Calculated properties

According to r²SCAN, TlNi3AlO8 (space group R-3m, no. 166) has a net magnetic moment of 0.0 μB/atom. At the r²SCAN level, VFeSi (space group Pnma) shows a volume of 12 Å³/atom. At the r²SCAN level, Ca3Lu2C7 (space group I4/mmm, no. 139) shows a volume of 15 Å³/atom. At the HSE level, Fe3GeO6 (space group Cc) shows a band gap by HSE06 of 1.10 eV. According to r2SCAN+rVV10, GaAsO3 (space group P-31c, no. 163) has a volume of 13 Å³/atom. According to r2SCAN+rVV10, ordered Mg0.25Hg0.75Se (space group P-4m2, no. 115) has a bulk modulus of 52 GPa. According to r²SCAN, La9Co (space group P-3m1, no. 164) has a largest atomic moment of 1.62 μB, a magnetisation of 0.05 T and a size of the spin polarisation at Fermi level of 2 %. At the r²SCAN level, BaIr2Ga2 (space group I4/mmm, no. 139) shows a net magnetic moment of 0.0 μB/atom. Experimentally, BiAlO3 (perovskite, R3c) has a density of 8.201 g/cm³ (from unit-cell volume). According to r2SCAN+rVV10, BiAlO3 (space group R-3, no. 148) has a density of 6.70 g/cm³, an energy above competing phases of 63 meV/atom and a cohesive energy of 5.28 eV/atom. At the r²SCAN level, RbLi6IrO6 (space group R-3m) shows a density of 4.95 g/cm³, an energy above competing phases of 4 meV/atom and a cohesive energy of 4.20 eV/atom. At the r²SCAN level, Hf7Ti5Sb4As2 (space group Amm2, no. 38) shows a formation energy of -0.7 eV/atom. At the r²SCAN level, K3LaSb2 (space group P2_1/m, no. 11) shows a density of 3.52 g/cm³, an energy above competing phases of 67 meV/atom and a cohesive energy of 2.75 eV/atom. In the lab, U2Fe2Sn (P4/mbm) shows a volume of 18.34 Å³/atom (diffraction). At the r²SCAN level, U2Fe2Sn (space group P4/mbm) shows a volume of 19 Å³/atom. Experiment gives RbBr (Fm-3m) a band gap of 7.7 eV (single crystal). At the r2SCAN+rVV10 level, rubidium bromide (space group P6_3/mmc, no. 194) shows a theoretical band gap of 4.5 eV. According to HSE06+D3, LaOSe (space group Cmce, no. 64) has a volume of 20 Å³/atom. According to r2SCAN+rVV10, K2Mn3S4 (space group Pccm) has a volume of 24 Å³/atom.